Calculated properties

formula & symmetry & theory & mean atomic volume [Å3/atom] & measured \\
\hline
Sr3ZnPtO6 & R-3c & HSE06+D3 & 13.1 & volume = 13.65 Å³/atom (293 K, diffraction) \\
chalcopyrite BeSiAs$_2$ & - & HSEsol & 18.5 & - \\
Y$_3$MoO$_6$ & R$\bar{3}$ & r²SCAN+U & 14.2 & - \\
TmNi6Si4 & P-6m2 & DFT (r2SCAN) & 12.3 & - \\